Computed values

According to HSE, TaNb4 (I4/mmm) (on the lattice of TaMo4) has a calculated energy gap of 0.00 eV.
At the evGW@r²SCAN level, BaPtSO₆ (P312) shows a calculated energy gap of 4.95 eV.
Experimentally, unstrained GaSb (sphalerite, F-43m) has a band gap of 0.72 eV (at Γ). At the r²SCAN level, gallium antimonide (GaSb) (+0.75% shear strain between [110] and [001]) shows a calculated energy gap of 0.36 eV.
At the r²SCAN level, In₂PbBr₂I₂ (C2/m) (+0.8% biaxial strain in the (100) plane) shows a calculated energy gap of 1.80 eV.
At the HSE level, MgHg2Zn3S6 (P3m1) shows a calculated energy gap of 1.85 eV.
According to DD-RSH-CAM, lutetium cobalt hydride (LuCoH₆) (R3̄m) (+1.5% biaxial strain in the (0001) plane) has a calculated energy gap of 3.12 eV.
According to optB88-vdW, Ge₄Si₃C (Pm) (-3.6% biaxial strain in the (100) plane, other dimensions held) has a calculated energy gap of 0.00 eV.
At the DFT-LDA level, intermetallic CoIr₂ (P3̄m1) shows a calculated energy gap of 0.00 eV.
In experiments on Ge0.75Sn0.25S (Pnma), the band gap is 1.4 eV (nanostructure, diffuse reflectance). According to HSE, SnGe₃S₄ (Pm) (+1.2% biaxial strain in the (001) plane) has a calculated energy gap of 1.65 eV.
At the GGA-PBEsol level, rubidium sodium iodide (Rb₃NaI₈) (Cm) shows a calculated energy gap of 1.36 eV.
In the lab, MgZn3O4 (alloy, P63mc) shows a band gap of 3.83 eV (film, optical absorption). At the GW (G₀W₀@HSE06) level, magnesium zinc oxide (MgZn₃O₄) (I4̄2m) (-0.5% uniaxial strain along [100]) shows a calculated energy gap of 3.80 eV.
According to GGA-PBEsol, GaAl₆P₄As₃ (R3m) has a calculated energy gap of 1.24 eV.
According to HSE, strontium calcium oxide (SrCaO₂) (P4/mmm) (1 + 1 superlattice) has a calculated energy gap of 4.87 eV.
According to r²SCAN50, cesium cadmium sulfide (Cs₂CdS₂) (Ibam) (+1.6% biaxial strain in the (010) plane) has a calculated energy gap of 5.58 eV.
According to r²SCAN+SOC, intermetallic MoNi₂Ga (P4/mmm) has a calculated energy gap of 0.00 eV.
At the HSE level, Ru7Co (Fm-3m) shows a calculated energy gap of 0.00 eV.
According to DD-r²SCANH, BAl₄As₄Sb (Imm2) has a calculated energy gap of 1.12 eV.
According to GGA-PBEsol, hafnium zirconium silicide (HfZrSi) (Ima2) has a calculated energy gap of 0.00 eV.
According to HSE12s, intermetallic Hf₃MoRu₂ (P4/mmm) has a calculated energy gap of 0.00 eV.
At the DD-RSH-CAM level, cesium potassium iridium hydride (Cs₂KIrH₆) (Fm3̄m) shows a calculated energy gap of 5.77 eV.
According to LAK, HfTiS6 (Pm) has a calculated energy gap of 1.06 eV.
According to HISS, scandium gallium aluminum nitride (Sc₂GaAl₂N₅) (R3m) (on the lattice of Sc2InAl2N5) has a calculated energy gap of 2.40 eV.
At the HISS+SOC level, CdPb₃TeSSe₂ (Amm2) (remark: doubtful: so small a gap may close between the k-points) shows a calculated energy gap of 0.04 eV.
At the HSE level, Na₂YAgI₅Br (P1) shows a calculated energy gap of 4.14 eV.